At the r2SCAN+rVV10 level, tetragonal stannic sulfide [I4̄2d] shows a mean atomic volume of 27.0 Å³ per atom.

According to PET-OMat-S (machine-learned potential), monoclinic NiCo₃RuSi₁₀ [Cm] (+1% uniaxial deformation along [010]) has a mean atomic volume of 13.4 Å³ per atom.

At the DFT (PBEsol) level, rhombohedral TiRuSi₄ [R3̄m] shows a mean atomic volume of 15.3 Å³ per atom.

According to DFT (PBE), orthorhombic Zn₃Ge₃P₄Cl₄ [Imm2] has a mean atomic volume of 22.5 Å³ per atom.

According to DFT (r2SCAN), orthorhombic Al₄MoTi [Amm2] has a mean atomic volume of 15.3 Å³ per atom.

According to DFT (PBEsol), tetragonal BiAgO₂ [P4mm] (at 1.5 GPa) has a mean atomic volume of 14.5 Å³ per atom.

At the MACE-MPA-0 (machine-learned potential) level, monoclinic Li₇InO₄ [C2/m] shows a mean atomic volume of 13.0 Å³ per atom.

At the PET-MAD-S 1.6+D3(BJ) (machine-learned potential) level, Zr3Si3N8 [P-6] shows a mean atomic volume of 13.3 Å³ per atom.

According to DFT (PBE), orthorhombic Ru₇Nb₅TaTi [Amm2] (+1% uniaxial deformation along [100]) has a mean atomic volume of 15.9 Å³ per atom.

According to DFT (r2SCAN), monoclinic Ni₂PdCoSi₈ [Cm] ((010) plane strained biaxially by -0.8%) has a mean atomic volume of 13.3 Å³ per atom.

At the DFT (r2SCAN) level, Al2Cd [I4/mmm] shows a mean atomic volume of 18.2 Å³ per atom.

According to PW91+SOC, B2 PtTi [Pm3̄m] (at 3 GPa) has a mean atomic volume of 15.8 Å³ per atom. In the lab, PtTi (Pm-3m) at ambient pressure shows a volume of 16.26 Å³/atom (diffraction).